Simulation summary

C$_{4}$CaY [No. 65] by HISS -> density of states within about 0.2 eV of the Fermi level 0.125 states/eV per atom
AlMnSn [No. 62], biaxially strained by +0.8% in the (001) plane by DFT-HSE06 -> lowest optical phonon at the zone centre (negative if imaginary) 96.00 cm⁻¹
O$_{6}$SeTe [No. 148], under uniaxial strain of +2.4% in the [0001] direction by DFT-r2SCAN -> lowest optical phonon at the zone centre (negative if imaginary) 226.0 cm⁻¹, mean electronic relative permittivity 5.514, long-wavelength refractive index (mean over directions) 2.348
2H-carborundum [No. 186] by Tersoff (force field) -> volume 10.4 Å³ per atom [measured: volume 10.34 Å³/atom (diffraction)]
Rh2Cd3In [Fmmm] by DFT-PBEsol -> formation energy -0.21 eV per atom
Ba$_{2}$CaCuSr [No. 123], at the lattice parameters of Ba$_{2}$SrCaAg by DFT-r2SCAN -> resistivity times mean free path, ρλ (along c) 37.57 10⁻¹⁶ Ω m²
HgMgP$_{4}$Pb$_{2}$ [No. 82] by PBEsol+D3(BJ) -> volume 25.8 Å³ per atom
Cu$_{2}$IrMn [No. 139] by vdW-DF-cx -> density of states within about 0.2 eV of the Fermi level 0.746 states/eV per atom, mean Fermi velocity 3.120 10⁵ m/s, spin polarisation near the Fermi level 31.23 %, largest spin moment on one atom 3.401 μB